Calculated properties

Within r²SCAN, Hg2SeTe (R3m) (ε_biax = +3% in the (11-20) plane) (remark: without LO-TO splitting) is found to have a highest zone-center phonon of 158 cm-1.

Ti2AlRh (P4/mmm) was studied in N12 (remark: without LO-TO splitting), where its highest zone-center phonon equals 379 cm-1.

Within LDA, CaIrP (P-6m2) (remark: without LO-TO splitting) is found to have a highest zone-center phonon of 393 cm-1.

Pd3In (Pm-3m) was studied in vdW-DF2 (remark: without LO-TO splitting), where its highest zone-center phonon equals 159 cm-1.

ZnY4Se7 (Cm) was studied in PBEsol (remark: without LO-TO splitting), where its highest zone-center phonon equals 227 cm-1.

Within PET-OMat-S (machine-learned potential), NbRh (P2/m) (remark: without LO-TO splitting) is found to have a highest zone-center phonon of 203 cm-1.

Measurements on unstrained AlSb (F-43m) find a highest zone-centre phonon of 319 cm⁻¹ (infrared reststrahlen reflectivity). Within optB88-vdW, B3 aluminum antimonide (+1.5% shear, axes [110] and [001]) (remark: without LO-TO splitting) is found to have a highest zone-center phonon of 309 cm-1.

SnGeSe4 (C2) (-3% uniaxial strain along [100], other dimensions held) was studied in HSE06 (remark: without LO-TO splitting), where its highest zone-center phonon equals 293 cm-1.

NiBi2 (C2/m) (+0.8% uniaxial deformation along [001]) was studied in PBEsol (remark: without LO-TO splitting), where its highest zone-center phonon equals 217 cm-1.

EuLiSF (P4/nmm) was studied in r²SCAN (remark: without LO-TO splitting), where its highest zone-center phonon equals 465 cm-1.

Y3NiLi2Al3 (P-62m) was studied in PBEsol (remark: without LO-TO splitting), where its highest zone-center phonon equals 397 cm-1.

Within PET-OMat-S (machine-learned potential), Pd4Ag3 (I4/mmm) (same cell size and shape as Au4Ag3) (remark: without LO-TO splitting) is found to have a highest zone-center phonon of 152 cm-1.

Within rVV10, Hf2SnS4Se2 (P-3m1) (+3.6% shear strain between [0001] and [1-100]) (remark: without LO-TO splitting) is found to have a highest zone-center phonon of 308 cm-1.

Within PBEsol, Rb2MnI5Br (I4mm) (remark: without LO-TO splitting) is found to have a highest zone-center phonon of 242 cm-1.

Rb2NaZnF6 (Fm-3m) was studied in HSE06 (remark: without LO-TO splitting), where its highest zone-center phonon equals 434 cm-1.

BeZn5Te6 (P3m1) was studied in PBEsol (remark: without LO-TO splitting), where its highest zone-center phonon equals 459 cm-1.